DFT results

- K3ZnH5 (I4/mcm): r2SCAN+rVV10 volume 17 Å³ per atom [observed: volume 17.83 Å³/atom (diffraction)]
- LaPd3Si2 (P6/mmm, no. 191): r2SCAN volume 18 Å³ per atom
- ScGe2 (Cmcm, no. 63): r2SCAN volume 18 Å³ per atom
- Ga2S3 (C2/c, no. 15): r2SCAN+rVV10 volume 22 Å³ per atom [observed: Ga2S3 (Cc): volume 21.34 Å³/atom (294 K, diffraction)]
- Hg2AuNbF6 (P-31m): r2SCAN+rVV10 volume 15 Å³ per atom
- Ba2Bi (I4/mmm, no. 139): r2SCAN volume 45 Å³ per atom
- Ti2MoCd (Cmmm, no. 65): r2SCAN+rVV10 volume 17 Å³ per atom
- Na2MgSi (P6_3/mmc, no. 194): r2SCAN volume 24 Å³ per atom
- Sr2Ca3In2N3 (Cmmm, no. 65): r2SCAN+rVV10 volume 22 Å³ per atom
- Cs2BrCl5 (P21/m): r2SCAN+rVV10 volume 33 Å³ per atom
- BaPt (P6_3/mmc, no. 194): r2SCAN volume 30 Å³ per atom [observed: volume 30.01 Å³/atom (293 K, diffraction)]
- MoSe2S2 (R-3, no. 148): r2SCAN volume 26 Å³ per atom
- YPtSi3 (I4mm, no. 107): PBEsol volume 17 Å³ per atom
- HgAlF4 (P-1): r2SCAN volume 15 Å³ per atom
- CuBO2 delafossite: vdW-DF-cx volume 8 Å³ per atom
- CsRbCa2F6 (Fm-3m, no. 225): r2SCAN+rVV10 volume 18 Å³ per atom
- ordered Mg0.25Zn0.75O (P3m1, no. 156): HSE06 volume 12 Å³ per atom
- Cs2SrCdBr6 (P-3m1): r2SCAN volume 39 Å³ per atom
- Na3VS4 (I-43m, no. 217): r2SCAN volume 22 Å³ per atom [observed: Na3VS4 (P-421c): volume 22.65 Å³/atom (293 K, diffraction)]
- Mg2InS2Br3 (C2/m, no. 12): r2SCAN volume 27 Å³ per atom
- PdB (Cmcm, no. 63): r2SCAN volume 10 Å³ per atom
- ScNiSn (F-43m, no. 216): r2SCAN volume 19 Å³ per atom [observed: ScNiSn (Pnma): volume 18.03 Å³/atom (diffraction)]
- NaBaSb6 (Fm-3m, no. 225): PBEsol volume 28 Å³ per atom
- ZrTeSe (P3m1): r2SCAN+D4 volume 29 Å³ per atom